formula & symmetry & case & theory & ionization potential [eV] & experimental value \\
\hline
GaS & No. 187 & two-dimensional crystal, 4 layers & r2SCAN+rVV10 & 5.92 & GaS (P63/mmc): ionisation energy = 6.5 eV (ultraviolet photoemission in ultrahigh vacuum) \\
pyrite-type PtP2 & Pa-3 & (001) surface, 5.7 Å film & r²SCAN & 5.59 & - \\
SnSiO4(100) surface & No. 113 & 4.5 Å film & PBE & 7.77 & - \\
hexagonal Na3Sb & P63/mmc & (0001) surface, 4.7 Å film & r²SCAN & 2.78 & Na3Sb (P63/mmc): ionisation energy = 3.1 eV (film, photoelectric threshold energy, photoemission threshold) \\
antifluorite Li2S(111) surface & No. 225 & 6.6 Å film & LDA & 4.89 & - \\
BN & No. 187 & two-dimensional crystal, 3 layers & PBE0@PBE & 6.97 & - \\
Cs2TiPCl(11-20) surface & No. 187 & 4.3 Å film & r²SCAN & 2.95 & - \\
KAgSiO3 & C2/c & (001) surface, 7.5 Å film & PBEsol & 5.17 & - \\
AlB2N3(010) surface & No. 8 & 6.6 Å film & PBE & 4.98 & - \\
MgPbSSe(11-20) surface & No. 160 & 4.0 Å film & PBE0@PBE & 6.30 & - \\
InAl2SbAs2(100) surface & No. 44 & 10.5 Å film & r²SCAN & 5.13 & - \\
Ga2PAs(11-20) surface & No. 156 & 9.8 Å film & HSE06@PBE & 5.60 & - \\
cubic Ag2O & Pn-3m & (111) surface, 11.1 Å film & LDA & 5.55 & - \\
CaF2 & Pnma & (010) surface, 7.3 Å film & HSE06@PBE & 9.78 & CaF2 (Fm-3m): ionisation energy = 11.96 eV (printed as work function, Fermi energy plus half the gap) \\
theta-Al2O3(100) surface & - & 5.8 Å film & PBE+D3 & 6.97 & - \\
chalcopyrite ZnSnAs2(110) surface & - & 6.2 Å film & HSE06 & 5.29 & - \\